Computed values

compound & space group & case & method & remark & result & measured \\
\hline
ordered Hf$_{0.5}$Zr$_{0.5}$Mo$_{2}$ & F$\bar{4}$3m & - & HSE06 & - & computed band gap E$_{g}$ 0.00 eV & - \\
TiMnRu2 & P4/mmm & - & PBEsol & - & volume per atom 13.5 Å³ per atom & - \\
TiFe3CoAu & R3m & - & PBEsol+DMFT & - & largest long-lived d-shell local moment in the paramagnetic state 1.674 μ_B; largest equal-time local magnetic moment of any d shell 2.300 μ_B; quasiparticle mass enhancement 3.453 & - \\
Na$_{2}$TaBiO$_{6}$ & R3 & biaxially strained by +1.6% in the (0001) plane, cell otherwise fixed & r²SCAN & - & E$_{strained}$ − E$_{unstrained}$ 6.151 meV per atom; half-trace of the in-plane stress tensor (compression negative) 4.806 GPa & - \\
BiSb3Te6 & Pm & - & PBE0-1/3 & - & computed direct band gap 1.252 eV & BiSb3Te6 (alloy, R-3m): band gap = 0.17 eV (FTIR absorption edge) \\
4H-SnS2 & P63mc & at 3 GPa & r2SCAN+rVV10 & - & volume per atom 21.4 Å³ per atom & - \\
Nb$_{3}$Ru$_{4}$Cu & I4/mmm & -3.6% (001) biaxial strain & PBEsol & - & lowest optical phonon frequency at Γ (imaginary shown as negative) 116.0 cm⁻¹ & - \\
La2Cu2GeAl & P-6m2 & - & PBEsol & - & resistivity–mean free path product in the basal plane 14.21 10⁻¹⁶ Ω m²; ρλ product along [001] 26.46 10⁻¹⁶ Ω m²; polycrystalline Poisson's ratio ν (Hill average) 0.339; speed of sound (longitudinal, polycrystalline) 4.152 km s⁻¹; isotropic aggregate V$_{S}$ 2.050 km s⁻¹; Debye temperature from elastic constants 244.7 K & - \\
Al$_{6}$GaSb$_{3}$As$_{4}$ & R3m & - & r²SCAN & - & density 4.154 g/cm3; avg. NN distance r$_{NN}$ 2.512 Å; length of lattice vector a 4.167 Å; lattice constant c 71.53 Å; mean distance between the antimony site and the 4 closest atoms 2.617 Å & - \\
Au2Zn & Cmc21 & on the lattice of Au2Al & HSE06 & - & computed band gap E$_{g}$ 0.00 eV & - \\
AlBP2 & P-4m2 & at 4 GPa & PBEsol & without LO-TO splitting & highest phonon wavenumber at q = 0 (without LO–TO splitting) 687 cm⁻¹ & - \\
CaMgGa$_{2}$ & Fm$\bar{3}$m & - & HSE06 & - & computed band gap E$_{g}$ 0.00 eV & - \\
MgAl$_{2}$SnO$_{6}$ & R3 & +1.5% (0001) biaxial strain & PBEsol & without LO-TO splitting & highest phonon wavenumber at q = 0 (without LO–TO splitting) 667 cm⁻¹ & - \\
ordered ScSb$_{0.2}$As$_{0.8}$ & Immm & - & SevenNet-0 (machine-learned potential) & - & heat of formation -1.27 eV per atom & - \\
Au$_{2}$Cu$_{2}$SnSb & I4mm & - & HSE06 & - & lowest optical phonon frequency at Γ (imaginary shown as negative) 35.21 cm⁻¹ & - \\
GaAl3PNAs2 & Cm & - & HSE06 & - & computed band gap E$_{g}$ 0.52 eV & - \\
HfZr$_{2}$TiO$_{8}$ & I$\bar{4}$2m & +2% (001) biaxial strain & PBEsol & - & E$_{strained}$ − E$_{unstrained}$ 13.33 meV per atom; half-trace of the in-plane stress tensor (compression negative) 9.570 GPa & - \\
Ba$_{4}$ZnIn & P4/mmm & constrained to the Sr$_{4}$ZnIn lattice & HSE06 & - & density of electronic states g(E) within roughly 0.2 eV on either side of the Fermi level 0.515 states/eV per atom & - \\
NiRh2 & I4/mmm & - & r²SCAN & - & resistivity ρ at 300 K 7.9 μΩ cm & - \\
AlB$_{2}$P$_{2}$As & Imm2 & +1% (100) biaxial strain & rSCAN & - & computed direct band gap 0.432 eV & - \\
Nb$_{6}$C$_{2}$ON$_{3}$ & Cm & +1.2% (001) biaxial strain & PBEsol & without LO-TO splitting & highest phonon wavenumber at q = 0 (without LO–TO splitting) 710 cm⁻¹ & - \\
Fe$_{2}$Co & P$\bar{3}$m1 & - & LDA & - & net magnetization 2.26 μB/atom & - \\
Hf$_{2}$RhGa & P4/mmm & - & PBEsol & without LO-TO splitting & highest phonon wavenumber at q = 0 (without LO–TO splitting) 174 cm⁻¹ & - \\
ordered Rb$_{0.5}$Li$_{0.5}$O & P6$_{3}$/mmc & - & LDA & - & volume per atom 13.2 Å³ per atom & - \\